First-principles data

## tellurium-I
MACE-MPA-0 (machine-learned potential) results
remark: doubtful: it relaxed to a cell whose proportions differ from the given one's by over 8%
volume per atom: 32.6 Å³/atom
expt.: volume 33.77 Å³/atom (diffraction)

## Ga2SeS [P-3m1], sheet, 1 layer
optB88-vdW results
remark: doubtful
electron affinity (EA): 4.28 eV

## CaF2-type cobalt disilicide (111), 15.3 Å thick film
DFT-PBEsol results
WF: 5.15 eV
expt.: CoSi2 (Fm-3m): work function 4.4 eV

## ordered W0.25Mo0.75O3 [Cm, No. 8], nanosheet, 1-layer slab
DFT-PBE results
remark: doubtful
VBM depth below vacuum: 8.53 eV